We ran DD-RSH-CAM on scheelite-type WBaO₄ and found that its theoretical widest band gap in the vicinity of the Fermi level is 8.284 eV and its theoretical ε(lowest unoccupied) − ε(highest occupied) is 8.284 eV. We ran HSE06 hybrid DFT on a substitutional Na impurity at the Ba site (Na(Ba)) (site 2 of 2) in ZnBa₂O₃ in C2/c (site fraction 1/8) (remark: doubtful: the run may have ended in a false, metastable or unconverged electronic or spin state) and found that its theoretical widest band gap in the vicinity of the Fermi level is 3.603 eV and its theoretical ε(lowest unoccupied) − ε(highest occupied) is 0.000 eV. When beta-InSe is calculated with rev-vdW-DF2, the theoretical widest band gap in the vicinity of the Fermi level is 0.263 eV and the theoretical ε(lowest unoccupied) − ε(highest occupied) is 0.263 eV. Experiment gives it a band gap of 1.34 eV (as the energy of the lowest free exciton, at 17 K, by optical absorption, on a single crystal). We ran HSE06 hybrid DFT on a neutral Na self-interstitial (Naᵢ) in Na₂Te₃Mo₃O₁₆ in C2 (supercell of 24 atoms) and found that its theoretical widest band gap in the vicinity of the Fermi level is 2.263 eV, its theoretical ε(lowest unoccupied) − ε(highest occupied) is 1.516 eV and its net spin magnetisation per cell is 1 μB. As measured, undoped Na2Te3Mo3O16 (C2) has a band gap of 2.95 eV. When Pb₃O₄ in Pbam is calculated with B3PW91, the theoretical widest band gap in the vicinity of the Fermi level is 2.282 eV and the theoretical ε(lowest unoccupied) − ε(highest occupied) is 2.282 eV. When Pb3O4 (red lead, P42/mbc) is measured, the band gap is 2.25 eV. When a substitutional Se impurity at the Mo site (Se(Mo)) in MoO₃-II (25% Se doping) is calculated with HSE06 hybrid DFT, the theoretical widest band gap in the vicinity of the Fermi level is 3.925 eV and the theoretical ε(lowest unoccupied) − ε(highest occupied) is 3.925 eV. Experimentally, undoped MoO3 (Pnma) has a band gap of 2.9 eV (direct). We ran r2SCAN meta-GGA on a substitutional Si impurity at the As site (Si(As)) (site 1 of 3) in AlGa₂In₃As₆ in P1 (site fraction 1/18) and found that its theoretical widest band gap in the vicinity of the Fermi level is 0.595 eV and its theoretical ε(lowest unoccupied) − ε(highest occupied) is 0.000 eV. We ran HSE06+D3(BJ) on a substitutional Ga impurity at the Zn site (Ga(Zn)) in beta-ZnC₂O₄ (site fraction 1/6) (remark: doubtful: the run may have ended in a false, metastable or unconverged electronic or spin state) and found that its theoretical widest band gap in the vicinity of the Fermi level is 3.359 eV, its theoretical ε(lowest unoccupied) − ε(highest occupied) is 1.344 eV and its highest spin magnetic moment among all atomic sites is 0.098 μB. We ran vdW-DF3-opt2 on a substitutional O impurity at the N site (O(N)) (site 2 of 2) in B₃N₂As in R32 (25% O doping) and found that its theoretical widest band gap in the vicinity of the Fermi level is 1.109 eV and its theoretical ε(lowest unoccupied) − ε(highest occupied) is 0.000 eV. When a substitutional Ta impurity at the Mo site (Ta(Mo)) (site 3 of 3) in ordered W₀.₂₅Mo₀.₇₅SeTe in Pmm2 (site fraction 1/6) is calculated with HSE12, the theoretical widest band gap in the vicinity of the Fermi level is 0.531 eV, the net spin magnetisation per cell is 1 μB and the highest spin magnetic moment among all atomic sites is 0.413 μB. We ran r2SCAN meta-GGA on BiCu₂KCl₆ in R3̄ and found that its theoretical widest band gap in the vicinity of the Fermi level is 2.287 eV and its theoretical ε(lowest unoccupied) − ε(highest occupied) is 2.287 eV. When a sheet of GaSe is calculated with PBE0@PBE, the theoretical widest band gap in the vicinity of the Fermi level is 3.506 eV and the theoretical ε(lowest unoccupied) − ε(highest occupied) is 3.506 eV. When ordered Ga₀.₇₅Al₀.₂₅P₀.₃₇₅As₀.₆₂₅ in Pm is calculated with DD-RSH-CAM, the theoretical widest band gap in the vicinity of the Fermi level is 1.941 eV and the theoretical ε(lowest unoccupied) − ε(highest occupied) is 1.941 eV. We ran r2SCAN meta-GGA on a substitutional S impurity at the O site (S(O)) (site 6 of 8) in SnHfGe₂O₈ in Pm (site fraction 1/32) and found that its theoretical widest band gap in the vicinity of the Fermi level is 1.701 eV and its theoretical ε(lowest unoccupied) − ε(highest occupied) is 1.701 eV. We ran HSE06 hybrid DFT on a substitutional S impurity at the Sb site (S(Sb)) (site 2 of 2) in ordered InP₀.₅Sb₀.₅ in P1 (site fraction 1/9) and found that its theoretical widest band gap in the vicinity of the Fermi level is 0.457 eV and its theoretical ε(lowest unoccupied) − ε(highest occupied) is 0.000 eV. We ran HSE06 hybrid DFT on MnN₄H₈Cl₂ in C2/m and found that its theoretical widest band gap in the vicinity of the Fermi level is 4.857 eV, its theoretical ε(lowest unoccupied) − ε(highest occupied) is 4.857 eV and its highest spin magnetic moment among all atomic sites is 4.505 μB. We ran HSE06 hybrid DFT on a neutral O interstitial in LiLaC2O6 in C2/c (40-atom cell) and found that its theoretical widest band gap in the vicinity of the Fermi level is 6.500 eV and its theoretical ε(lowest unoccupied) − ε(highest occupied) is 6.500 eV. We ran DFT-LDA on Zr substituting for Y in CaYCuTe3 in Cmcm (1 in 6) and found that its theoretical widest band gap in the vicinity of the Fermi level is 0.284 eV and its theoretical ε(lowest unoccupied) − ε(highest occupied) is 0.000 eV. We ran DD-RSH-CAM on Zn₂Sc₂O₅ in R3m and found that its theoretical widest band gap in the vicinity of the Fermi level is 5.680 eV and its theoretical ε(lowest unoccupied) − ε(highest occupied) is 5.680 eV. When a substitutional Na impurity at the vanadium site (Na(V)) in V₂Mg₃O₈ in Cmce (site fraction 1/4) is calculated with HSE06 hybrid DFT (remark: doubtful), the theoretical widest band gap in the vicinity of the Fermi level is 1.982 eV. In the lab, undoped V2Mg3O8 (Cmce) shows an optical gap of 3.85 eV (fundamental absorption boundary, optical absorption). We ran HSE06 hybrid DFT on MgIn₁₆Se₁₅ in P3m1 and found that its theoretical widest band gap in the vicinity of the Fermi level is 0.559 eV and its theoretical ε(lowest unoccupied) − ε(highest occupied) is 0.000 eV. When stannite-type ZnCu₂GeSe₄ is calculated with vdW-DF2, the theoretical widest band gap in the vicinity of the Fermi level is 0.551 eV and the theoretical ε(lowest unoccupied) − ε(highest occupied) is 0.000 eV. Experimentally, ZnCu2GeSe4 (I-4) has a band gap of 1.38 eV (powder, diffuse reflectance). We ran HSEsol on a substitutional Se impurity at the O site (Se(O)) in cubic antiperovskite Ca₃GeO (site fraction 1/8) and found that its theoretical widest band gap in the vicinity of the Fermi level is 0.562 eV and its theoretical ε(lowest unoccupied) − ε(highest occupied) is 0.562 eV. In experiments on Ca3GeO (Imma), the optical gap is 0.8 eV (from a Tauc plot for a direct gap, at room temperature, by diffuse reflectance, on a pressed powder). When ZrAg₂K₂Te₄ in C222 is calculated with r2SCAN+rVV10, the theoretical widest band gap in the vicinity of the Fermi level is 1.551 eV and the theoretical ε(lowest unoccupied) − ε(highest occupied) is 1.551 eV. We ran r2SCANh on a neutral O self-interstitial (Oᵢ) in NbCrSr₂O₆ in C2/m (supercell of 30 atoms) (remark: not the ground state) and found that its theoretical widest band gap in the vicinity of the Fermi level is 2.802 eV, its theoretical ε(lowest unoccupied) − ε(highest occupied) is 2.802 eV, its net spin magnetisation per cell is 9 μB and its highest spin magnetic moment among all atomic sites is 2.518 μB. In experiments on undoped NbCrSr2O6 (Fm-3m), the band gap is 2.36 eV (diffuse reflectance). We ran HSE06 hybrid DFT on a substitutional Sb impurity at the As site (Sb(As)) in In₃P₂As in Pmm2 (site fraction 1/4) and found that its theoretical widest band gap in the vicinity of the Fermi level is 0.830 eV and its theoretical ε(lowest unoccupied) − ε(highest occupied) is 0.830 eV. When a substitutional Si impurity at the P site (Si(P)) (site 1 of 6) in GaIn₂P₃ in Cm (5.56% Si doping) is calculated with r2SCAN meta-GGA, the theoretical widest band gap in the vicinity of the Fermi level is 1.204 eV and the theoretical ε(lowest unoccupied) − ε(highest occupied) is 0.000 eV. When a neutral As self-interstitial (Asᵢ) in SrSbAsO₆ in P312 (supercell of 27 atoms) is calculated with DFT (PBEsol) (remark: doubtful), the theoretical widest band gap in the vicinity of the Fermi level is 0.786 eV. When Cd₂Mg₂KAs₃ in R3̄m is calculated with HSEsol, the theoretical widest band gap in the vicinity of the Fermi level is 0.780 eV and the theoretical ε(lowest unoccupied) − ε(highest occupied) is 0.780 eV. When Mn substituting for Cd (site 3 of 3) in Mg2Cd3S4Se in R3m (16.7% Mn) is calculated with HSE06 hybrid DFT, the theoretical widest band gap in the vicinity of the Fermi level is 2.155 eV, the theoretical ε(lowest unoccupied) − ε(highest occupied) is 2.155 eV, the net spin magnetisation per cell is 5 μB and the highest spin magnetic moment among all atomic sites is 4.528 μB. When a substitutional Ca impurity at the K site (Ca(K)) (site 1 of 2) in ordered Cs₁.₅Rb₀.₅KSb in P3m1 (site fraction 1/8) is calculated with HSE06 hybrid DFT, the theoretical widest band gap in the vicinity of the Fermi level is 0.271 eV and the highest spin magnetic moment among all atomic sites is 0.056 μB. We ran HSE12s on a neutral missing In atom (V(In)) (6-fold site) in In₂Ba₂O₅ in Pmm2 (supercell of 36 atoms) (remark: doubtful) and found that its theoretical widest band gap in the vicinity of the Fermi level is 0.858 eV. In experiments on In2Ba2O5 (Ima2), the optical gap is 2.94 eV (at an unstated temperature, by diffuse reflectance spectroscopy, on a polycrystal).